Calculated properties

crystal  space group  case  measured  method  remark  calculated VBM–CBM gap [eV]
Zn2Hg2STe3  Pm  -  -  PW91  -  0.00
ordered Zn0.875Hg0.125S  P3m1  -  -  GGA-PBE  -  1.54
Ag3Sb  P-6m2  -  Ag3Sb (phase not stated): band gap = 0 eV (metallic, no gap)  LAK  -  0.00
Na2H4NiSe2O10  P-1  -1% biaxial strain in the (100) plane  -  GGA-PBE  -  1.45
rock-salt rubidium chloride  -  biaxially strained by -3% in the (001) plane  unstrained RbCl (NaCl structure, Fm-3m): band gap = 8.35 eV  GW (G₀W₀@PBE)  -  7.86
NbSSe  P63mc  at p = 1 GPa  -  r2SCAN+D3(BJ)  -  0.00
ordered AlSe0.25S0.75  P-6m2  -  -  r²SCAN  -  1.58
TaZrC2  Imma  -  -  GGA-PBEsol  -  0.00
yttrium tantalate  P-4m2  -  YTaO4 (P2/c): optical gap = 5.1 eV (at an unstated temperature, from absorption and luminescence, on a powder)  GW (G₀W₀@PBE)  -  3.84
TiVSi4  Amm2  +2.4% biaxial strain in the (010) plane, other dimensions held  -  r²SCAN  -  0.00
lead diselenite  P21/c  ε_[010] = -1.5%, uniaxial  -  r²SCAN  -  3.57
Li2TiSiO5  P4/nmm  -  -  r²SCAN  -  3.85
MoTiS4  P-6m2  -  -  GFN1-xTB (tight binding)  doubtful: it relaxed to a cell whose proportions differ from the given one's by over 8%  0.17
chalcopyrite AgGaS2  I-42d  started as I-42d  band gap = 2.76 eV (298 K)  GGA-PBE  -  0.93
ordered In0.5Al0.5N  R3m  -  In0.5Al0.5N (alloy, wurtzite, P63mc): optical gap = 2.56 eV (film, sputtered on sapphire, degenerate n-type 10^20-10^21 cm-3, Burstein-Moss shifted)  HSE  -  1.94
ordered In0.75Ga0.25P  Pmm2  keeping the In3GaAs4 lattice  In0.75Ga0.25P (P63mc): band gap = 1.6 eV (nanostructure, 10 K, photoluminescence assigned to band-to-band emission)  GGA-PBEsol  doubtful: the gap is so narrow that the bands may be crossed or inverted  0.09